Simulation summary

1. Sc4GeO8(1 0 0) slab [C2/m, no. 12], t_film = 10.1 Å: vdW-DF3-opt2 (remark: doubtful: it includes the strain energy of another functional's geometry) surface energy 1.40 J/m²
2. germanium monosulfide (GeS) [P63mc, no. 186], nanosheet, N = 3 layers: rVV10 (remark: doubtful: the smearing may have much effect on the result) calculated Eg (direct) 0.717 eV; vs measured: bulk GeS (Pnma): smallest direct gap = 1.6 eV (single crystal, room-temperature absorption)
3. strontium metasilicate (SrSiO3) [Pm-3m, no. 221], Pt at the Si position, 1 out of 8: HSE06 calculated widest gap in the density of states around EF 3.387 eV, calculated E_gap (HOMO-LUMO) 3.387 eV
4. NpYSb2 [P4/mmm, no. 123]: HSE06 (remark: doubtful: the cell isn't fully relaxed) magnetic moment per atom 0.99 μB per atom
5. IrMn2Hf3(1 1 0) slab [P4/mmm, no. 123], t_film = 8.9 Å: LDA magnetic moment per atom 0.42 μB per atom
6. Ga3NPAs [Imm2, no. 44]: PBEsol mean atomic volume 17.6 Å^3/atom
7. Cs2Al2P2O9 [P-1]: HISS calculated widest gap in the density of states around EF 7.777 eV, calculated E_gap (HOMO-LUMO) 7.777 eV
8. MoTi2Ge6(0 0 1) slab [C222, no. 21], t_film = 20.1 Å: HSE06 near-Fermi-level density of states (DOS, window half-width ≈ 0.2 eV) 0.462 states/eV per atom